Computed values

Task: estimate the r2SCAN result for NbO2 in I41/amd (-0.5% biaxial strain in the (001) plane).
Answer: a-axis length 3.994 angstrom, length of lattice vector c 8.817 angstrom, mass density 5.899 g cm⁻³, average nearest-neighbor distance 1.997 angstrom, shortest O–neighbor distance in the first coordination shell 1.997 angstrom and longest O–neighbour distance in the first coordination sphere 2.155 angstrom
As measured, unstrained NbO2 (tetragonal, I41/a) has a density of 5.9 g/cm³ (theoretical density).

Task: estimate the MACE-MPA-0 (machine-learned potential) result for Sn2GeSiO8 in Pmmm (+4.5% shear strain between [010] and [100]).
Answer: E<sub>strained</sub> − E<sub>unstrained</sub> 9.168 meV atom⁻¹ and τ<sub>shear</sub> 6.041 GPa

Q: What does PET-OMAD-S (machine-learned potential) give for Ta<sub>2</sub>Nb<sub>2</sub>AsP<sub>3</sub> in C2, #5?
A: The ΔE<sub>f</sub> is -0.96 eV/atom.

Task: estimate the PBEsol result for NiZnInSb in P3m1 (+0.5% biaxial strain in the (0001) plane).
Answer: density of states N(E) averaged over approximately E<sub>F</sub> ± 0.2 eV 0.398 states/eV per atom, mean Fermi velocity ⟨v<sub>F</sub>⟩ 7.639 10⁵ m/s, E<sub>strained</sub> − E<sub>unstrained</sub> 0.599 meV atom⁻¹ and mean in-plane stress σ<sub>∥</sub> (positive = tensile) 0.845 GPa

Task: estimate the PBEsol result for Heusler VMn2Al in Fm-3m (remark: doubtful).
Answer: density of states N(E) averaged over approximately E<sub>F</sub> ± 0.2 eV 0.717 states/eV per atom, mean Fermi velocity ⟨v<sub>F</sub>⟩ 2.245 10⁵ m/s, spin polarization ratio near the Fermi energy -90.61 % and largest atomic spin magnetic moment 1.287 Bohr magnetons
In the lab, it shows an ordered moment of 1.5 μB (for Mn, give or take 0.3, by neutron diffraction).

Task: estimate the MS2 result for PdAu<sub>2</sub>InSn in P3m1, #156 (remark: doubtful: it includes the strain energy of another functional's geometry).
Answer: ΔE<sub>f</sub> -0.22 eV/atom

Task: estimate the r2SCAN result for HfZrN<sub>2</sub> in C2/m, #12 (fixed HfTiN<sub>2</sub> cell).
Answer: average nearest-neighbor distance 2.173 angstrom and ⟨d<sub>NN</sub>⟩ (Zr site, 6-fold coordination) 2.218 angstrom

Task: estimate the MACE-MPA-0 (machine-learned potential) result for PtPd<sub>2</sub>NiGe<sub>2</sub> in P-4m2, #115.
Answer: elastic stiffness c44 28.13 GPa, ν<sub>H</sub> 0.404, polycrystalline P-wave velocity 4.304 km s⁻¹, transverse wave speed c<sub>T</sub> in a polycrystalline solid 1.727 km s⁻¹ and θ<sub>D</sub> from elastic constants 236.0 K

Q: What does PBE give for Ti<sub>4</sub>CN<sub>3</sub> in Cmmm, #65?
A: The density of states N(E) averaged over approximately E<sub>F</sub> ± 0.2 eV is 0.378 states/eV per atom.

Task: estimate the PBEsol result for In<sub>7</sub>P<sub>6</sub>As in R3m, #160.
Answer: a-axis length 4.175 angstrom, length of lattice vector c 71.58 angstrom, mass density 4.909 g cm⁻³ and average nearest-neighbor distance 2.548 angstrom

Task: estimate the r²SCAN+rVV10 result for In<sub>3</sub>As<sub>2</sub>Sb in Imm2, #44 (remark: doubtful: it includes the strain energy of another functional's geometry).
Answer: ΔE<sub>f</sub> -0.29 eV/atom

Task: estimate the PBE result for CrAlO<sub>2</sub>Cl<sub>2</sub> in Pmm2, #25.
Answer: largest atomic spin magnetic moment 2.371 Bohr magnetons

Task: estimate the LDA result for Zn<sub>8</sub>S<sub>7</sub>Se in Fmm2, #42.
Answer: V/N 18.0 Å³ per atom

Q: What does PBE give for HfTi<sub>3</sub>Si<sub>4</sub> in Pm, #6 ((001) in-plane biaxial strain of -0.75%)?
A: The V/N is 15.4 Å³ per atom.

Q: What does SevenNet-0 (machine-learned potential) give for ScInSi<sub>2</sub>O<sub>7</sub> in C2, #5?
A: The ΔE<sub>f</sub> is -2.74 eV/atom.

Q: What does optB88-vdW give for MgY2NiAg in Cmmm (+4.5% biaxial strain in the (100) plane)?
A: The density of states N(E) averaged over approximately E<sub>F</sub> ± 0.2 eV is 0.828 states/eV per atom.